Computed values

| Formula | Space group | System | Theory | Remark | Result | experiment |
|---|---|---|---|---|---|---|
| TaVC | P3m1 | (11-20) surface, 7.6 Å film | DFT (PBE) | - | surface energy 3.3 J/m2 | - |
| Sr2LaTaAs4 | C2/m | (100) surface, film 14.3 angstroms in thickness | revPBE | doubtful: it includes the strain energy of another functional's geometry | surface energy 1.0 J/m2 | - |
| ordered Sb2Se1.5Te1.5 | - | Bi substituting for Te (BiTe) (site 2 of 3) in a sheet, 8.33% Bi doping | HSE06 hybrid DFT | - | calculated widest gap near the Fermi level 0.674 eV; calculated gap between filled and empty levels 0.246 eV; largest spin moment on one atom 0.107 μB | - |
| Pt2S2SeTe | Pm | - | PBE+D3(BJ) | - | density of states within about 0.4 eV of the Fermi level 0.243 states/eV per atom | - |
| Hf2ZrNb2S10 | P1 | neutral Hf-on-Nb antisite (site 1 of 2), 30-atom cell | PBE+D3(BJ) | - | density of states within about 0.4 eV of the Fermi level 0.251 states/eV per atom | - |
| face-centered cubic Ag | - | - | r2SCAN+rVV10 | - | bulk modulus 114 GPa | bulk modulus = 100 GPa (fcc) |
| CoFe | Cmmm | (100) surface, film 4.2 angstroms in thickness | DFT (PBE) | - | density of states within about 0.2 eV of the Fermi level 1.313 states/eV per atom; spin polarisation near the Fermi level -78.77 %; largest spin moment on one atom 3.031 μB | - |
| CuAl3 | C2/m | (010) surface, film 8.3 angstroms in thickness | DFT (PBE) | doubtful: it includes the strain energy of another functional's geometry | surface energy 1.0 J/m2 | - |
| GePbN2O | Cm | - | MACE-MPA-0+D3(BJ) (machine-learned potential) | - | bulk modulus 43 GPa | - |
| zinc-blende CuCl | F-43m | (110) surface, 16.9 Å film | DFT (PBEsol) | - | electron affinity 4.0 eV | - |
| MgSiN2 | R3m | - | PBE+D3(BJ) | - | bulk modulus 160 GPa | MgSiN2 (Pna21): bulk modulus = 184 GPa (powder) |
| AlB2N3 | Cm | neutral N vacancy (VN) (next to 2 B), 30-atom cell, μi = μi(pure element) | MACE-MPA-0 (machine-learned potential) | - | formation energy 4.9 eV | - |
| altaite (PbTe) | - | (110) surface, film 9.3 angstroms in thickness | HSE06@PBE | - | calculated smallest direct gap 1.475 eV | bulk PbTe (rocksalt, Fm-3m): smallest direct gap = 0.32 eV (300 K, direct) |
| CoCu5 | R-3m | neutral Co vacancy (VCo), simulation box of 24 atoms | WC | - | density of states within about 0.4 eV of the Fermi level 0.702 states/eV per atom; spin polarisation near the Fermi level -52.71 %; net spin moment of the cell 4.873 μB; largest spin moment on one atom 1.524 μB | - |
| Cd2HgS2Se | P3m1 | (11-20) surface, film 8.5 angstroms in thickness | DFT (PBE) | - | ionization potential 5.8 eV | - |
| ordered In0.5Ga0.5Sb | Cm | Zn substituting for Ga (ZnGa) (6-fold site), substituted fraction x = 1/8 | DFT (PBEsol) | - | density of states within about 0.4 eV of the Fermi level 0.386 states/eV per atom | - |
| BaCaRe2H18 | P-3m1 | - | DFT (PBE) | doubtful: the cell and its end members may not have kept one structure | energy of mixing from CaReH9 and BaReH9 in the P63/mmc structure 3.513 meV/atom | - |
| Ge4Si3C3 | Cm | Al substituting for Ge (AlGe) (site 3 of 4), substituted fraction x = 1/12 | DFT-LDA | doubtful: it includes the strain energy of another functional's geometry | substitution energy -1.0 eV | - |
| Ta3NbN4O4 | Cm | C substituting for N (CN) (next to 1 Nb and 1 Ta), 12.5% C doping | DFT (PBEsol) | - | net spin moment of the cell 1 μB; largest spin moment on one atom 0.300 μB | - |
| InGaS3 | R3c | - | WC | doubtful: it includes the strain energy of another functional's geometry | formation energy -0.6 eV/atom | - |
| LaOs4As12 | Im-3 | neutral antisite Os on the As sublattice (OsAs), simulation box of 34 atoms | DFT (PBEsol) | - | density of states within about 0.4 eV of the Fermi level 0.214 states/eV per atom | - |
| Y2Al3In3N8 | Cmm2 | - | DFT-LDA | doubtful: it includes the strain energy of another functional's geometry | formation energy -1.1 eV/atom | - |
| Fe3C | Pnma | Co substituting for Fe (CoFe) (13-fold site), substituted fraction x = 1/24 | PET-OMat-S (machine-learned potential) | - | substitution energy 0.0 eV | - |
| Hg2Mg3S4Se | R3m | (11-20) surface, film 4.1 angstroms in thickness | RPBE | - | electron affinity 3.3 eV | - |